C4H5ErN2O7S (P21/c): theory against experiment

Volume: calculated: r2SCAN+rVV10 9.96 Å³/atom | lab: 10.30 Å³/atom (293 K, diffraction)